InPo in Pm-3m by r2SCAN+rVV10 -> atomic volume 30 Å3/atom
Ni3RuAl4 in Im-3m by r2SCAN -> atomic volume 12 Å3/atom
LiCd2Cl5 in P3m1 by r2SCAN+D4 -> atomic volume 24 Å3/atom
Zr3B2C2 in R-3m by r2SCAN -> atomic volume 12 Å3/atom
CaTa2O6 in P-3 by r2SCAN -> atomic volume 13 Å3/atom [measured: CaTa2O6 (Pnma): volume = 12.41 Å³/atom (diffraction)]
Na5H(OH)4 in C2 by r2SCAN -> atomic volume 10 Å3/atom
InAl2N3 in Cmc2_1 by HSE06 -> atomic volume 12 Å3/atom
InSeI in Pnma by HSE06+D3 -> atomic volume 33 Å3/atom [measured: InSeI (I41/a): volume = 36.45 Å³/atom (diffraction)]
BaNH in P4/nmm by r2SCAN+rVV10 -> atomic volume 15 Å3/atom
Ir3ZnAl2 in P4/mmm by r2SCAN -> atomic volume 13 Å3/atom
LuRh3O6 in C2/m by r2SCAN -> atomic volume 12 Å3/atom
rock-salt MgSe by HSE06 -> atomic volume 20 Å3/atom
Li5Mg3Pd5Ge5 in R3m by r2SCAN -> atomic volume 16 Å3/atom
K3IrCl6 in R-3 by r2SCAN -> atomic volume 30 Å3/atom
TaS2 in C2/m by optB86b-vdW -> atomic volume 19 Å3/atom [measured: TaS2 (Fmm2): volume = 35.06 Å³/atom (diffraction)]
KAlSi in P6_3/mmc by r2SCAN+rVV10 -> atomic volume 28 Å3/atom
Sc3Tc in P4/mmm by r2SCAN -> atomic volume 21 Å3/atom
AuNbO2Br4 in P4_2/mmc by r2SCAN+rVV10 -> atomic volume 34 Å3/atom
CuZn2Ga in Pnma by r2SCAN -> atomic volume 14 Å3/atom
LiPd4Al3 in Im-3m by r2SCAN -> atomic volume 14 Å3/atom
CsLiTiSe3 in Cmc21 by r2SCAN+rVV10 -> atomic volume 26 Å3/atom
Cs3Pt2Ge2Br in Cmcm by r2SCAN -> atomic volume 37 Å3/atom
HfTaTl5Te in P4/nmm by r2SCAN+rVV10 -> atomic volume 26 Å3/atom
TaRuAs in F-43m by PBEsol -> atomic volume 17 Å3/atom